First-principles data

Ga2InZr (space group I-4m2, tetragonal); DFT-PBEsol; mean atomic volume: 18.5 Å³ per atom
CdBe$_3$S$_3$Se (space group Pmm2); DFT-r2SCAN; mean atomic volume: 17.5 Å³ per atom
PtAg5 (space group P-62m); PET-OMat-S (machine-learned potential); mean atomic volume: 17.3 Å³ per atom
Nb$_2$Se$_3$Te (space group P$\bar{6}$m2); DFT (LDA); mean atomic volume: 21.9 Å³ per atom
Ta$_2$V (space group P4/nmm); PET-OMat-S (machine-learned potential); mean atomic volume: 16.8 Å³ per atom
body-centered cubic Au; EAM (force field); mean atomic volume: 17.3 Å³ per atom [observed: Au (Fm-3m): volume 16.88 Å³/atom (293 K, diffraction)]
CrIn$_4$ (space group Im$\bar{3}$m); HISS; mean atomic volume: 23.0 Å³ per atom
Ba$_2$LuNbO$_6$ (space group Fm$\bar{3}$m); DFT-r2SCAN; mean atomic volume: 14.7 Å³ per atom
AgPN$_2$ (space group I$\bar{4}$2d); PET-OMAD-S (machine-learned potential); mean atomic volume: 10.9 Å³ per atom
In$_2$AlGaSe$_6$ (space group P1); PET-MAD-S 1.6 (machine-learned potential); mean atomic volume: 27.5 Å³ per atom
Sn$_2$SeS$_3$ (space group C2); DFT-r2SCAN; mean atomic volume: 29.9 Å³ per atom
Cs$_2$SrF$_4$ (space group I4/mmm), -0.5% (001) biaxial strain; DFT-PBEsol; mean atomic volume: 23.3 Å³ per atom
Cs$_2$MgBr$_4$ (space group I4/mmm); DFT-r2SCAN; mean atomic volume: 37.1 Å³ per atom
Cu$_3$Ge (space group Pm$\bar{3}$m); PET-OMAD-S (machine-learned potential); mean atomic volume: 12.2 Å³ per atom
Cs$_2$KRbPt$_2$C$_4$ (space group Cm); PET-OMat-S (machine-learned potential); mean atomic volume: 28.2 Å³ per atom
TaSi (space group Pnma); PET-OMAD-S (machine-learned potential); mean atomic volume: 15.0 Å³ per atom